At the r2SCAN+rVV10 level, RbNaO (R-3m) shows a modulus of elasticity in shear of 12 GPa and an elastic modulus of 30 GPa.

According to r2SCAN, a (131)-oriented orthorhombic Al1 Ir2 O6 surface (Pbcn) has an E_surf of 1.71 J/m2.

According to r2SCAN, monoclinic Na2 O3 Se2 Si2 (C2) has a density ρ of 2.76 g/cm^3 and an E_coh per atom of 4.86 eV/atom.

At the r2SCAN level, cubic Ca1 Gd2 O4 (Fd-3m) shows a V/N of 16.5 Å³ per atom.

According to HSE06, rhombohedral Ba6 Bi3 Rb1 Sr1 Te3 (R3) has a calculated band-gap energy of 1.66 eV.

According to PBEsol, hexagonal B2 Ca1 Ni3 (P6/mmm) has a calculated band-gap energy of 0.00 eV.

At the r2SCAN level, Cr2GaN MAX phase shows a highest magnetic moment on any atom of 2.20 Bohr magnetons, a net magnetization of 0.00 T, a magnitude of the spin polarisation of the Fermi-level density of states of 0.00 % and an energy of the lowest non-ferromagnetic order relative to the ferromagnetic state of -158 meV per magnetic atom. Experimentally, it has an ordered moment of 1.56 μB (for Cr, 6 K, neutron powder diffraction).

According to r2SCAN, orthorhombic Mg1 S2 Zn1 (Pna21) has a ΔHf of -1.31 eV/atom.

According to r2SCAN, trigonal O1 Re3 Ru1 (P-3m1) has a density ρ of 16.55 g/cm^3, an energy above the lowest-energy combination of other phases of 27 meV atom⁻¹, an E_coh per atom of 6.87 eV/atom and a density of states at the Fermi level of 0.47 per eV per atom.

At the r2SCAN level, orthorhombic O20 Ta7 V3 (Cmmm) shows a highest magnetic moment on any atom of 2.04 Bohr magnetons, a net magnetization of 0.00 T and an energy of the lowest non-ferromagnetic order relative to the ferromagnetic state of -25 meV per magnetic atom.

At the r2SCAN level, a (100)-oriented orthorhombic Co1 Pd5 Ti2 surface (Pmmm) shows an E_surf of 2.03 J/m2.

At the r2SCAN level, a (100)-oriented tetragonal Al1 As5 In4 surface (I-4m2) shows an E_surf of 0.62 J/m2.

At the r2SCAN level, orthorhombic Ge1 O4 Ti1 (Pmn21) shows a V/N of 9.9 Å³ per atom.

According to r2SCANh, tetragonal Fe1 O6 Sr2 Ti1 (P4/mmm) has a calculated band-gap energy of 0.00 eV.

At the r2SCANh level, monoclinic As7 Cu23 S32 Th1 Zn1 (Cm) shows a density ρ of 4.64 g/cm^3 and an energy above the lowest-energy combination of other phases of 40 meV atom⁻¹.

At the HSE06 level, clinopyroxene NaMnGe2O6 shows a calculated direct band gap of 2.78 eV and a density ρ of 4.52 g/cm^3.

At the r2SCAN+U level, rhombohedral In1 Mg1 O2 (R-3m) shows a density ρ of 5.29 g/cm^3, an energy above the lowest-energy combination of other phases of 480 meV atom⁻¹ and a density of states at the Fermi level of 0.15 per eV per atom.

At the r2SCAN level, a neutral O vacancy in GdAuO3 (Pbcm) (O-rich) shows a ΔEf of 2.09 eV.

According to r2SCAN, rhombohedral Hf2 In1 N1 S2 (R-3m) has a V/N of 19.0 Å³ per atom.

At the r2SCAN level, rhombohedral Lu1 O3 Y1 (R-3) shows a total magnetic moment per atom of 0.00 Bohr magnetons per atom.

According to r2SCAN, monoclinic Al1 Ga1 In2 O6 (Cm) has a ΔHf of -2.25 eV/atom.

According to r2SCAN+rVV10, triclinic Al1 As6 Ga3 In2 (P1) has a V/N of 24.3 Å³ per atom.

At the r2SCAN0 level, triclinic La1 O32 Sr16 Zr7 (P-1) shows a V/N of 15.6 Å³ per atom.

At the DD-r2SCANH with spin-orbit coupling level, orthorhombic Ag1 Cs2 Te4 V1 (Fddd) shows a DD-r2SCANH minimum direct gap minus fundamental gap of 0.13 eV.